Computed values

According to PBEsol, Al$_{3}$BP$_{2}$As$_{2}$ (Pmm2) has a bulk elastic modulus of 90 GPa. At the mBEEF level, TaPtAl (F-43m) shows a hole conductivity effective mass (directional harmonic mean) of 0.189 m0. According to PBEsol, half-Heusler YPtSb has a cell parameter a of 6.529 Å, a ρ of 9.685 g/cc and a mean nearest-neighbor separation of 2.827 Å. In the lab, YPtSb (F-43m) shows a = 6.532 Å (powder). According to PBEsol, ordered PdIn$_{0.5}$Ga$_{0.5}$ (Fm-3m) (remark: without LO-TO splitting) has a highest Γ-point phonon frequency of 166 cm-1. According to PBEsol, Cs$_{4}$TlCl$_{5}$ (I4) has an E$_{f}$ of -1.81 eV atom⁻¹. At the r2SCAN level, Rb$_{2}$TiBr$_{6}$ (Fm-3m) shows a mean electronic dielectric constant ε$_{∞}$ of 3.711, an isotropically averaged refractive index n(λ → ∞) of 1.926 and a double refraction (n$_{e}$ − n$_{o}$) of 0.000. At the HSEsol level, Nb$_{2}$Ag (P4/nmm) shows a calculated VBM–CBM gap of 0.00 eV. According to PBEsol, tetragonal zircon BiVO4 (I41/amd) (+1.6% biaxial strain in the (001) plane) has a softest optical mode frequency at q = 0 (negative if unstable) of 69.46 cm-1, a mean electronic dielectric constant ε$_{∞}$ of 5.657, an isotropically averaged refractive index n(λ → ∞) of 2.378 and a double refraction (n$_{e}$ − n$_{o}$) of 0.373. Experimentally, unstrained BiVO4 (phase not stated) has a refractive index of 2.45 (single crystal, at 670 nm, mean refractive index). According to r2SCAN, AlInWO6 (P312) (+2% biaxial strain in the (10-10) plane, other dimensions held) has a total (electronic + ionic) dielectric constant of 41.9. According to PBEsol, ReB$_{2}$ (R-3m) has a softest optical mode frequency at q = 0 (negative if unstable) of 89.40 cm-1. According to HSE06, AgGaSe$_{2}$ (P-4m2) has a V/N of 25.0 Å3/atom. Experiment gives AgGaSe2 (I-42d) a volume of 24.26 Å³/atom (diffraction). At the r2SCAN+rVV10 level, AlB$_{2}$N$_{3}$ (Cm) (at 7.5 GPa) shows a softest optical mode frequency at q = 0 (negative if unstable) of 152.4 cm-1, a Tr(κ$_{L}$)/3 at 300 K of 184.8 W/m-K and an average lattice thermal conductivity of the isotopically pure crystal at 300 K of 193.8 W/m-K.